formula, symmetry, functional, compression modulus [GPa], lab value
magnesite (magnesium carbonate), R-3c, PET-OMAD-S (machine-learned potential), 110, bulk modulus 114 GPa (Voigt-Reuss-Hill average of ultrasonic constants)
SnIrHf, F-43m, HSE, 160, -
Ta2AsPO10, P-4m2, SevenNet-0 (machine-learned potential), 126, -
Na2AgAuF8, Fmmm, PET-MAD-S 1.6 (machine-learned potential), 41, -
indium orthoarsenate (InAsO4), I41/amd, GGA-PBEsol, 139, -
Al7P3AsSb3, R3m, GGA-PBEsol, 67, -
HgCa2Si, Fm-3m, HISS+SOC, 44, -
Ru4NiRh3P4, P-43m, HSEsol, 281, -